Calculated properties

LaCu2Si2 [I4/mmm]; DFT-PBEsol; resistivity from phonons at 300 K (in the basal plane): 12.02 μΩ cm; resistivity from phonons at 300 K (along c): 11.58 μΩ cm; electron-phonon coupling constant λ: 0.249; electrons' mean free path at 300 K: 13.93 nm
delafossite copper aluminum oxide [R-3m, #166], at 8 GPa; HSEsol; computed smallest direct gap: 3.862 eV
rock-salt barium oxide; DFT-PBEsol; electron effective mass: 0.49 electron masses; vs experiment: BaO (phase not stated): electron mass 0.86 m_e (500 to 700 K, polaron, Hall mobility)
Cu3Au-type HfIr3; DFT (LDA); elastic constant C44: 235.7 GPa; Poisson's ratio (Hill average): 0.272; longitudinal speed of sound in a polycrystal: 5.158 km/s; transverse speed of sound in a polycrystal: 2.888 km/s; elastic Debye temperature: 389.0 K
B1 magnesium oxide, -1% biaxial strain in the (111) plane; rigid-ion Morse (force field); energy relative to the unstrained cell: 2.101 meV/atom; mean in-plane stress, positive in tension: -3.590 GPa
rock-salt NaCl [Fm-3m]; DFT-PBEsol; volume: 21.9 Å³ per atom; vs experiment: volume 22.43 Å³/atom (diffraction)
AlB3N4 [P-43m, #215], +1.12% shear strain between [110] and [001]; GW (G₀W₀@PBE); computed smallest direct gap: 5.060 eV
CaPd2P2 [I4/mmm]; DFT-PBEsol; volume: 16.3 Å³ per atom
hcp thallium; DFT-PBEsol; elastic constant C13: 29.40 GPa; elastic constant C33: 64.44 GPa; elastic constant C44: 9.87 GPa; Poisson's ratio (Hill average): 0.419; vs experiment: C13 29 GPa (hexagonal, single crystal, 298 K, adiabatic), C33 52.8 GPa (single crystal, 300 K, ultrasonic pulse-echo), C44 7.26 GPa (hexagonal, single crystal, 300 K, adiabatic), Poisson's ratio 0.45 (polycrystal, 295 K)
ordered In0.5Al0.5N [R-3m, #166], +3.38% shear strain between [1-100] and [0001]; PBEsol on HSE06 bands + SOC; electron mobility at 300 K (mean over directions): 511.3 cm²/(V s); hole mobility at 300 K (mean over directions): 83.97 cm²/(V s)
cuprous oxide (Cu2O) [Pn-3m, #224], at 10 GPa; DFT-PBEsol; lattice constant a: 4.140 Å; density: 6.697 g/cm³; mean distance to the nearest neighbour: 1.793 Å; shortest distance from O to its first shell of neighbours: 1.793 Å; longest distance from O to its first shell of neighbours: 1.793 Å; change in volume: -6.373 %; vs experiment: Cu2O (Pn-3m) at ambient pressure: a = 4.27 Å; Cu2O (cubic, Pn-3m) at ambient pressure: density 6 g/cm³ (298 K)
boron thiophosphate (BPS4) [I-4, #82]; DFT-PBE; hole mass (harmonic mean over directions): 0.594 m_e
Na2HgO2 [I4/mmm, #139], -3% biaxial strain in the (001) plane; PBE+D3; energy relative to the unstrained cell: 7.410 meV/atom; mean in-plane stress, positive in tension: -2.764 GPa
antifluorite rubidium sulfide [Fm-3m, #225]; DFT-PBEsol (remark: without LO-TO splitting); highest zone-center phonon: 146 cm⁻¹
B2 ScAg [Pm-3m, #221]; SCAN; density of states within about 0.2 eV of the Fermi level: 0.667 states/eV per atom; mean Fermi velocity: 5.678 10⁵ m/s; elastic constant C11: 138.1 GPa; elastic constant C12: 79.96 GPa; elastic constant C44: 57.22 GPa
ordered Al0.25In0.75P [P-43m, #215]; DFT-PBE; formation energy: -0.35 eV per atom
MoSi2-type OsAl2; HSE06@PBE; computed band gap: 0.96 eV
RhRu3 [P-6m2, #187]; DFT-PBEsol; volume: 13.4 Å³ per atom
Hf3NbC4 [Pm-3m, #221]; DFT-PBEsol; formation energy: -0.94 eV per atom
GaBP2 [P3m1]; DFT-PBEsol (remark: doubtful: the gap is so narrow that the bands may be inverted); electron effective mass: 0.32 electron masses
MoSi2-type Ti2Pd [I4/mmm]; revPBE; density of states within about 0.2 eV of the Fermi level: 0.682 states/eV per atom; mean Fermi velocity: 3.912 10⁵ m/s
alpha-rhombohedral boron, -0.8% biaxial strain in the (10-10) plane; DFT-PBEsol; lowest optical phonon at the zone centre (negative if imaginary): 488.7 cm⁻¹; mean lattice thermal conductivity at 300 K: 118.4 W/(m K); lattice thermal conductivity across the c axis at 300 K: 92.74 W/(m K); lattice thermal conductivity along the c axis at 300 K: 169.8 W/(m K); mean lattice thermal conductivity at 300 K with a single isotope of each element: 138.4 W/(m K); vs experiment: unstrained B (phase not stated): thermal conductivity 28.6 W/(m K) (polycrystal, 293 K); unstrained B (β, R-3m): thermal conductivity 0.27 W/(cm K) (single crystal, 290 K, averaged over crystal directions); unstrained B (β-B, R-3m): thermal conductivity 27 W/(m K)
zinc-blende AlP [F-43m], at 1 GPa; DFT-PBEsol; lattice constant a: 5.456 Å; density: 2.370 g/cm³; mean distance to the nearest neighbour: 2.362 Å; shortest distance from Al to its first shell of neighbours: 2.362 Å; longest distance from Al to its first shell of neighbours: 2.362 Å; change in volume: -1.117 %; vs experiment: AlP (F-43m) at ambient pressure: a = 5.463 Å (synthesised from stoichiometric elements, X-ray diffraction); AlP (cubic, F-43m) at ambient pressure: density 2.4 g/cm³ (300 K)
Cs2NaYCl6 [Fm-3m]; DFT-r2SCAN; volume: 30.9 Å³ per atom; vs experiment: volume 30.97 Å³/atom (diffraction)